DFT results

SevenNet-0 (machine-learned potential) gives AuAlZr$_{2}$O$_{6}$ (#25) a bulk modulus of 94 GPa.

SevenNet-0 (machine-learned potential) predicts that MoCoNi$_{2}$ (#47) (remark: not the ground state) has a bulk modulus of 231 GPa.

r2SCAN+D4 predicts that CsS$_{2}$O$_{6}$ (#166) has a bulk modulus of 151 GPa.

PET-OMAD-S (machine-learned potential) predicts that Al$_{6}$N$_{3}$PAs$_{2}$ (#8) has a bulk modulus of 111 GPa.

PBE+D3 gives SrTl (#221) a bulk modulus of 23 GPa.

SevenNet-0 (machine-learned potential) predicts that GaAl$_{2}$P$_{3}$ (#156) has a bulk modulus of 80 GPa.

MACE-MPA-0 (machine-learned potential) gives MnZn$_{2}$Te$_{3}$ (#44) (remark: not the ground state) a bulk modulus of 41 GPa.

MACE-MPA-0+D3(BJ) (machine-learned potential) predicts that LiScAlNbO$_{6}$ (#6) has a bulk modulus of 100 GPa.

rev-vdW-DF2 gives LaIn$_{3}$ (#221) a bulk modulus of 52 GPa.

LDA predicts that rocksalt boron nitride has a bulk modulus of 416 GPa. When BN (cubic, F-43m) is measured, the bulk modulus is 400 GPa.

PBEsol predicts that PdCd3 (Pm-3m) has a bulk modulus of 105 GPa.

LDA predicts that 4H-silicon has a bulk modulus of 97 GPa. As measured, Si (Fd-3m) has a bulk modulus of 99 GPa (experimental reference value).

MACE-MPA-0 (machine-learned potential) gives IrNiSi$_{4}$ (#166) a bulk modulus of 169 GPa.

PBE gives InGaBAs$_{3}$ (#156) a bulk modulus of 65 GPa.

LDA predicts that YSc$_{2}$N$_{3}$ (#164) has a bulk modulus of 208 GPa.

PET-OMat-S (machine-learned potential) gives Y$_{4}$GaAlSb$_{6}$ (#6) a bulk modulus of 25 GPa.

PBEsol gives BiInN$_{2}$ (#123) a bulk modulus of 139 GPa.

r2SCAN predicts that yttrium orthoaluminate (#74) has a bulk modulus of 207 GPa. Experimentally, YAlO3 (Pnma) has a bulk modulus of 192 GPa (isothermal equation of state from diffraction to 8.8 GPa).

PBEsol gives copper aluminate spinel a bulk modulus of 199 GPa.

EAM (force field) predicts that CuAl3 (Cmmm) has a bulk modulus of 160 GPa.

PBEsol gives ZrNb2MoN4 (P-3m1) a bulk modulus of 315 GPa.

CHGNet 0.3.0 (machine-learned potential) predicts that Fe$_2$BiTiO$_6$ (R3) has a bulk modulus of 110 GPa.

PBE predicts that GaAlP$_{2}$ (#31) has a bulk modulus of 80 GPa.

PET-OMat-S (machine-learned potential) gives Al5P3As2 (R3m) a bulk modulus of 76 GPa.

PET-OMAD-S (machine-learned potential) gives Ga4N3P (P-43m) a bulk modulus of 141 GPa.

PBE gives SrSnHf$_{2}$O$_{6}$ (#123) a bulk modulus of 165 GPa.

SevenNet-l3i5 (machine-learned potential) predicts that NaYZr$_{2}$O$_{6}$ (#25) has a bulk modulus of 84 GPa.

PET-OMat-S (machine-learned potential) gives Co$_{3}$NiGeSi$_{3}$ (#6) a bulk modulus of 172 GPa.

PBEsol predicts that lonsdaleite (carbon) has a bulk modulus of 451 GPa. In experiments on C (diamond), the bulk modulus is 443 GPa (isothermal).

PBEsol gives Al2AsSb (P-4m2) a bulk modulus of 62 GPa.

PBEsol gives B$_{3}$AsSb$_{2}$ (#156) a bulk modulus of 114 GPa.

MACE-MPA-0 (machine-learned potential) gives CsNaCd$_{8}$As$_{6}$ (#47) a bulk modulus of 24 GPa.